First-principles data

Formula  Space group  Method  Result  experimental value
Y<sub>4</sub>RuAl  #15  r²SCAN  magnetic moment 0.06 μB/atom  -
Tl<sub>2</sub>ThTeO<sub>6</sub>  #225  r²SCAN  energy separation ΔE to the next valence band 0.44 eV  -
ZrAu  #129  r²SCAN  imaginary part of the dielectric constant due to interband transitions at 3 eV 16; imaginary part of the dielectric constant due to interband transitions at 5 eV 9.6  -
Rb<sub>4</sub>TlNp<sub>3</sub>Se<sub>8</sub>  #166  r²SCAN+rVV10  density of states at the Fermi energy 0.30 per eV per atom  -
Ba2Mg2Zn3  C2/m  r²SCAN  Re(ε) at 633 nm -8.4; optical dielectric constant (imaginary part, 633 nm) 18  -
NaCaBrCl2  P21/m  r²SCAN + SOC  SOC-induced valence-band spin splitting 0.00 meV; α (VB spin splitting) 0.00 eV Å; conduction-band spin splitting 0.00 meV; linear spin-splitting coefficient of the conduction band 0.00 eV Å  -
FePt<sub>2</sub>Cu  #47  r²SCAN  imaginary part of the dielectric constant due to interband transitions at 3 eV 16; imaginary part of the dielectric constant due to interband transitions at 5 eV 5.9  -
orthorhombic Li2ScAlS4  No. 74  r²SCAN shifted to the HSE06 gap  index of refraction for a-polarized light (589 nm) 2.54; RI at 589 nm (along b) 2.60; n<sub>c</sub>(589 nm) 2.53  -
triclinic Cu2CoSeO6  No. 2  r²SCAN+U  ΔE<sub>hull</sub> 140 meV atom⁻¹; density 5.84 g cm⁻³  -
SrCu2Ag  R3m  r²SCAN  unscreened Drude plasma energy 5.19 eV; smallest eigenvalue of the unscreened plasma frequency tensor 2.91 eV; lowest bulk plasmon energy 7.34 eV; −ε<sub>1</sub>/ε<sub>2</sub> at 633 nm 1.4; solar absorptance α<sub>s</sub> (opaque) 31 %; T<sub>vis</sub> of a 10 nm film 51 %  -
C<sub>16</sub>H<sub>20</sub>N<sub>2</sub>OS  #2  r²SCAN+rVV10  m*<sub>h</sub> (6° off [1−10]) 12 mₑ; m*<sub>h</sub> (7° off [110]) 22 mₑ  -
Sc2PSe  R-3m  r²SCAN  average QTAIM charge of Sc 1.67 e; average QTAIM charge of P -1.92 e; average QTAIM charge of Se -1.42 e  -
Na<sub>4</sub>Ga<sub>2</sub>S<sub>5</sub>  #14  HSE06  theoretical E<sub>gap</sub> 3.68 eV  -
RbTlMoO<sub>4</sub>  #11  r²SCAN  electron effective mass along a direction 19° from [10−1] 1.2 mₑ; b-axis electron effective mass 2.0 mₑ; electron effective mass along a direction 11° from [101] 2.4 mₑ  -
Tl<sub>5</sub>PS<sub>4</sub>Cl<sub>2</sub>  #38  r²SCAN+rVV10  ΔE<sub>f</sub> -0.70 eV per atom  -
Fe<sub>2</sub>NbIn  #123  r²SCAN  Re(ε) at 633 nm 0.77; optical dielectric constant (imaginary part, 633 nm) 31  -
Na<sub>4</sub>HgSb<sub>2</sub>  #166  r²SCAN+rVV10  ΔE<sub>hull</sub> 24 meV atom⁻¹; cohesive energy (E<sub>coh</sub>) 2.00 eV per atom; density 3.85 g cm⁻³; formation energy per atom including spin-orbit coupling -0.454 eV per atom  -
Ba<sub>2</sub>ZnF<sub>7</sub>  #15  r²SCAN  resistivity–mean free path product along the worst axis 174 ×10⁻¹⁶ Ω m²; degree of transport spin polarisation -100 %  -
lutetium dodecaboride  #225  r²SCAN  L* value 63; a* coordinate in CIELAB color space -3; CIELAB b* -6; chroma C* 6  -
Cs<sub>2</sub>AuICl<sub>6</sub>  #139  r²SCAN+rVV10  m<sub>h</sub>* (ab plane) 0.082 mₑ; hole effective mass along the c axis 0.96 mₑ  -
R-31  #4  r²SCAN+rVV10  volume per atom 12.5 A^3/atom  volume = 13.39 Å³/atom (30 K, diffraction)
scheelite-type neodymium orthoarsenate  -  r²SCAN  rigidity modulus 64.3 GPa; modulus of elasticity in tension 169 GPa; transverse contraction ratio 0.31; density 6.16 g cm⁻³; bulk modulus 148 GPa; universal anisotropy index (5G_V/G<sub>R</sub> + K<sub>V</sub>/K<sub>R</sub> − 6) 0.50  -
ordered Hf<sub>0.5</sub>Zr<sub>0.5</sub>Se<sub>3</sub>  #6  r²SCAN+rVV10  magnitude of C<sub>Q</sub>(Zr) 3.60 MHz; highest pure quadrupole resonance frequency of zirconium 1.04 MHz  -
La<sub>3</sub>SiN  #127  r²SCAN+rVV10  La 5d PDOS at E<sub>F</sub> (states/eV/La atom) 0.84; La 4f PDOS at E<sub>F</sub> (states/eV/La atom) 0.081; Si 3p PDOS at E<sub>F</sub> (states/eV/Si atom) 0.17; N 2p PDOS at E<sub>F</sub> (states/eV/N atom) 0.038  -